ordered Cd0.75Hg0.25S0.75Se0.25 (Pm, #6), +1.5% strain applied along the [001] axis
functional: GGA-PBEsol
a: 6.792 angstrom
unit-cell parameter b: 4.153 angstrom
lattice parameter c: 7.349 angstrom
theoretical density: 5.712 g/cm³
mean NN distance: 2.547 angstrom
shortest center-to-vertex distance in the Hg coordination polyhedron: 2.538 angstrom

BeSeO4 (I-4)
functional: r²SCAN
remark: without LO-TO splitting
highest phonon wavenumber at q = 0 (without LO–TO splitting): 906 cm-1

ordered Ba0.5Sr0.5TiO3 (Amm2, #38)
functional: GGA-PBE
maximum first-shell bond length around strontium: 3.063 angstrom

Ga8Se5S3 (Cm), -2.4% biaxial strain in the (100) plane
functional: r2SCAN+D3(BJ)
a: 32.72 angstrom
unit-cell parameter b: 3.601 angstrom
lattice parameter c: 6.230 angstrom
theoretical density: 4.828 g/cm³
mean NN distance: 2.361 angstrom
shortest center-to-vertex distance in the S coordination polyhedron: 2.312 angstrom

BCT-ZnO
functional: PBEsol+U
calculated energy band gap: 1.07 eV
experiment: ZnO (phase not stated): band gap 3.37 eV (bulk literature value)

ordered Sn0.5Ge0.5Se (R-3m, #166)
functional: HSE
remark: doubtful: the gap is so narrow that the bands may be crossed or inverted
calculated energy band gap: 0.02 eV

TaNb5N6 (P-62m, #189), -1.6% equibiaxial strain in (0001)
functional: GGA-PBEsol
a: 5.036 angstrom
lattice parameter c: 5.564 angstrom
theoretical density: 9.912 g/cm³
mean NN distance: 2.174 angstrom
shortest center-to-vertex distance in the Ta coordination polyhedron: 2.169 angstrom
maximum first-shell bond length around tantalum: 2.169 angstrom

WSe2, atomically thin sheet
functional: PBE0@PBE
calculated direct band gap: 2.675 eV

CrMoN2 (P6_3/mmc, #194)
functional: MACE-MPA-0 (machine-learned potential)
shear modulus (VRH average): 192.6 GPa
VRH-averaged elastic modulus E: 496.9 GPa
single-crystal elastic constant C11: 587.7 GPa
single-crystal elastic constant C12: 237.4 GPa
single-crystal elastic constant C13: 285.5 GPa
single-crystal elastic constant C33: 810.7 GPa

Al2NP (P-4m2, #115), cell parameters taken from Ga2NP
functional: HSE
calculated direct band gap: 2.036 eV

ordered Hg0.25Zn0.75Se (P3m1, #156)
functional: GGA-PBEsol
remark: without LO-TO splitting
highest phonon wavenumber at q = 0 (without LO–TO splitting): 232 cm-1

ordered SrBr1.5I0.5 (P-6m2, #187), +1.5% equibiaxial strain in (10-10)
functional: LDA
hole effective mass (harmonic mean over directions): 2.460 m_0
strain energy: 2.807 meV atom⁻¹
mean biaxial stress (tension positive): 0.679 GPa

GaB3P4 (P-43m, #215)
functional: PET-OMat-S (machine-learned potential)
V/N: 13.8 Å³/atom

Ge5C3 (P-43m, #215)
functional: GGA-PBE
theoretical density: 5.602 g/cm³
mean NN distance: 2.104 angstrom
a: 4.909 angstrom
mean distance between the germanium site and the 4 closest atoms: 2.162 angstrom

WNbTe4 (P-6m2, #187)
functional: r²SCAN
remark: doubtful: it includes the strain energy of another functional's geometry
formation enthalpy: -0.31 eV per atom

LiRhIn2 (Fm-3m, #225)
functional: r²SCAN
bulk modulus: 103 GPa

Na2Cu2TeO6 (C2/m)
functional: r²SCAN
V/N: 12.3 Å³/atom
experiment: volume 12.23 Å³/atom (200 K, diffraction)

Ni3SO6 (R3, #146), +0.75% equibiaxial strain in (0001)
functional: MACE-MPA-0 (machine-learned potential)
remark: not the ground state
V/N: 9.5 Å³/atom

Ti2Fe4SnC (P4/mmm, #123)
functional: LDA
remark: doubtful: the cell is unstable against strain in DFT
single-crystal elastic constant C11: 356.6 GPa
single-crystal elastic constant C12: 192.0 GPa
single-crystal elastic constant C13: 191.5 GPa
single-crystal elastic constant C33: 365.3 GPa
single-crystal elastic constant C44: -283.2 GPa

Ce3Sn (Pm-3m, #221)
functional: r²SCAN
remark: doubtful
V/N: 28.9 Å³/atom
experiment: volume 29.90 Å³/atom (diffraction)

HfSn2S5Se, atomically thin sheet, under an in-plane biaxial strain of -2.4%
functional: PET-OMat-S (machine-learned potential)
strain energy: 12.22 meV atom⁻¹
mean in-plane 2D stress (positive = tensile): -2.176 N/m

Nd2FeCo17Si8 (Fmmm, #69)
functional: GGA-PBE
remark: 4f levels left out
calculated gap between occupied and unoccupied bands at the sampled k-points (may overestimate the band gap, reported as 0 below 0.1 eV): 0.00 eV

TiNi (P4/nmm, #129)
functional: PET-OMAD-S (machine-learned potential)
V/N: 13.1 Å³/atom
experiment: TiNi (P21/m): volume 13.69 Å³/atom (diffraction)

In3P2Sb (P3m1), +1% biaxial strain in the (0001) plane
functional: GGA-PBEsol
a: 4.335 angstrom
lattice parameter c: 10.51 angstrom
theoretical density: 5.128 g/cm³
mean NN distance: 2.588 angstrom
shortest center-to-vertex distance in the P coordination polyhedron: 2.535 angstrom
maximum first-shell bond length around phosphorus: 2.614 angstrom

In2Ga3AlP6 (Cm, #8), external pressure of 3 GPa
functional: LDA
V/N: 18.9 Å³/atom

C15 CaIr2
functional: PW91
density of electronic states g(E) within roughly 0.2 eV on either side of the Fermi level: 0.988 states/eV per atom

RuNiGe2 (P4/mmm, #123)
functional: WC
V/N: 13.3 Å³/atom

MoGaAs (I4mm, #107)
functional: LDA
density of electronic states g(E) within roughly 0.2 eV on either side of the Fermi level: 0.231 states/eV per atom
average electron speed at the Fermi level: 3.627 10⁵ m/s

TaCdSe2 (P-6m2)
functional: PW91
density of electronic states g(E) within roughly 0.2 eV on either side of the Fermi level: 0.601 states/eV per atom
average electron speed at the Fermi level: 4.127 10⁵ m/s

CoTiNi2Ge4 (Pm, #6)
functional: PBE+SOC
density of electronic states g(E) within roughly 0.2 eV on either side of the Fermi level: 0.567 states/eV per atom

ZrNbGe4 (F222, #22)
functional: r2SCAN+rVV10
calculated energy band gap: 0.00 eV

Hf3Ge3N8 (R-3m, #166)
functional: r²SCAN
calculated energy band gap: 0.00 eV